Simulation summary

ZrCuGa [F$\bar{4}$3m]; r2SCANh; theoretical band gap: 0.22 eV
NiAl$_{2}$Te$_{4}$ [R$\bar{3}$m]; r2SCAN+rVV10; density: 5.18 g/cm³; energy above competing phases: 58 meV/atom; cohesive energy: 3.60 eV/atom
FeGa$_{3}$O$_{6}$ [P2$_{1}$/m]; r2SCAN+U; volume: 10.7 Å³ per atom
wolframite-type NiMoO$_{4}$; HSE06; theoretical band gap: 3.46 eV; vs expt.: band gap = 1.7 eV (polycrystal, 295 K, optical reflectance edge)
Ti$_{32}$Ge$_{16}$O [P$\bar{6}$m2], without spin polarization; r2SCAN; density: 5.90 g/cm³; cohesive energy: 5.01 eV/atom; states at Fermi level: 0.644 per eV per atom
CoTeSe [Pbca]; r2SCAN; shear modulus: 47 GPa; Young's modulus: 118 GPa
MgMo3C3 [Pm-3m]; r2SCAN; magnetic moment: 0.00 μB per atom
Cs$_{2}$Li$_{2}$CuGaSe$_{4}$ [C222]; r2SCAN; density: 4.62 g/cm³; energy above competing phases: 23 meV/atom; cohesive energy: 3.30 eV/atom
Hg$_{3}$Zn$_{5}$Sn$_{8}$P$_{16}$ [C2]; r2SCAN; electronic permittivity by r2SCAN: 11.72
NaNiPtSi3 [P-3m1], (0001) surface, no spin; r2SCAN+rVV10; surface energy: 0.23 J/m²
RhTiVO$_{6}$ (111) [P4$_{2}$nm]; r2SCAN+U (remark: may be polar); surface energy: 1.39 J/m²
MgAl$_{2}$Te$_{4}$ [I$\bar{4}$2m]; HSE06; theoretical band gap: 2.27 eV
Hf2Pt2N [P-3m1]; r2SCAN; theoretical band gap: 0.00 eV
BaSrCaH$_{4}$Cl$_{2}$ [I4mm]; r2SCAN; volume: 18.8 Å³ per atom
CaCo$_{7}$Al$_{16}$O$_{32}$ [P$\bar{4}$3m]; r2SCAN+U; shear modulus: 90 GPa; Young's modulus: 236 GPa
Rb$_{3}$GdSc$_{2}$O$_{6}$ [P6$_{3}$/mcm]; r2SCAN; density: 5.32 g/cm³; energy above competing phases: 16 meV/atom; cohesive energy: 5.51 eV/atom
Cu2Cd2Zn5GeS10 [Pmm2]; DD-r2SCANH with spin-orbit coupling; theoretical band gap: 0.88 eV
NaSbS$_{2}$ [R$\bar{3}$], start: r²SCAN; GW (G0W0 from r2SCAN); theoretical band gap: 2.99 eV; vs expt.: NaSbS2 (monoclinic, C2/c): band gap = 1.73 eV (powder, 300 K, UV-Vis diffuse reflectance)
Na2ScInS4 [P2/m], (111) surface; r2SCAN+rVV10; surface energy: 0.53 J/m²
Y8(CN2)3N6 [P21/m]; HSE06; volume: 14.8 Å³ per atom
La$_{2}$Au$_{2}$Ti$_{3}$O$_{10}$ [Cmce]; HSE06; theoretical least direct gap: 1.28 eV; theoretical band gap with spin-orbit coupling: 1.09 eV; density: 7.26 g/cm³; energy above competing phases: 80 meV/atom
Pa$_{3}$Pt [P4$_{2}$/mcm], without spin polarization; r2SCAN; volume: 23.2 Å³ per atom
PrNiBi$_{2}$ [P4/nmm]; r2SCAN; density: 9.97 g/cm³; energy above competing phases: 35 meV/atom; states at Fermi level: 0.61 per eV per atom
SrAl$_{2}$ThO$_{6}$ (101) [P4/mmm]; r2SCAN; surface energy: 1.72 J/m²
Ba$_{2}$AsF (102) [P2$_{1}$/c]; r2SCAN+rVV10; semilocal ionisation energy: 2.66 eV; semilocal electron affinity: 1.13 eV
TiFeCo2 [Fm-3m]; r2SCAN; shear modulus: 104 GPa; Young's modulus: 262 GPa
B$_{2}$O$_{3}$ [P$\bar{6}$2c]; r2SCANh; theoretical band gap: 8.07 eV; vs expt.: B2O3 (amorphous): optical gap = 7.2 eV
CoScAlO4 [P2/m]; r2SCAN+U; shear modulus: 76 GPa; Young's modulus: 200 GPa
Cs$_{2}$Lu$_{4}$MgTe$_{8}$ [Pmma]; r2SCAN+rVV10; magnetic moment: 0.00 μB per atom
Mg$_{2}$As$_{2}$O$_{7}$ [P2$_{1}$/c]; r2SCAN; energy above competing phases: -7 meV/atom
Dy$_{7}$O$_{9}$F$_{3}$ [R3]; r2SCAN; bulk modulus: 148 GPa
YTc$_{3}$B$_{2}$ [P6/mmm]; r2SCAN; bulk modulus: 210 GPa